DFT results

orthorhombic LaScO2Se [Cmcm], +1.2% [100] uniaxial strain by r2SCAN meta-GGA -> volume 18.2 Å³ per atom
trigonal MgZn5S5Se [P3m1] by HSE06 hybrid DFT (remark: doubtful: it includes the strain energy of another functional's geometry) -> energy of formation -1.02 eV per atom
CoNi2InSb [P3m1], on the lattice of PdNi2InSb by DFT (PBEsol) -> bulk modulus 103 GPa
hexagonal In5C3P [P63mc] by DFT (PBEsol) -> energy of formation 0.77 eV per atom
tetragonal intermetallic Co5Pd [P4/mmm], (110)-plane biaxial strain: +1.5% by DFT (PBEsol) (remark: doubtful) -> energy relative to the unstrained cell 4.062 meV/atom
calcium-ferrite-type CaGa2O4 by MN12-SX -> calculated band gap 5.25 eV
orthorhombic magnesium aluminium oxide [Cmce] by DFT (PBEsol) -> volume 10.3 Å³ per atom [experiment: MgAl2O4 (Fd-3m): volume = 9.42 Å³/atom (diffraction)]
tetragonal Mg2Cd3S5 (magnesium cadmium sulfide) [I-4m2], fixed Mg2Cd3Se5 cell by DFT (PBEsol) -> calculated smallest direct gap 1.393 eV